Experiment gives unstrained SiO2 (P42/mnm) a highest zone-centre phonon of 966.2 cm⁻¹ (Raman). We ran DFT-r2SCAN on monoclinic SiO2 (space group #14) ((001) plane strained biaxially by -2%) (remark: doubtful; without LO-TO splitting) and found that its highest optical phonon frequency at Γ is 1271 cm-1.

When orthorhombic W3SiC (space group #63) is calculated with DFT-PBEsol (remark: without LO-TO splitting), the highest optical phonon frequency at Γ is 804 cm-1.

We ran DFT-PBEsol on B2 CuZr (uniaxially strained by +3% along [111]) (remark: without LO-TO splitting) and found that its highest optical phonon frequency at Γ is 166 cm-1.

When orthorhombic SrLaZn2Si2 (space group #51) is calculated with SevenNet-l3i5 (machine-learned potential) (remark: without LO-TO splitting), the highest optical phonon frequency at Γ is 280 cm-1.

When L10 NiFe (space group P4/mmm) (+1.5% uniaxial strain along [110]) is calculated with MEAM (force field) (remark: without LO-TO splitting), the highest optical phonon frequency at Γ is 262 cm-1.

We ran PET-OMat-S (machine-learned potential) on Ni3Sn2Bi (space group Cmcm) (remark: without LO-TO splitting) and found that its highest optical phonon frequency at Γ is 253 cm-1.

When hexagonal TiTaAl (space group #194) is calculated with PET-OMAD-S (machine-learned potential) (remark: without LO-TO splitting), the highest optical phonon frequency at Γ is 363 cm-1.

When trigonal FeCo2Pd (space group #156) is calculated with EAM (force field) (remark: without LO-TO splitting), the highest optical phonon frequency at Γ is 287 cm-1.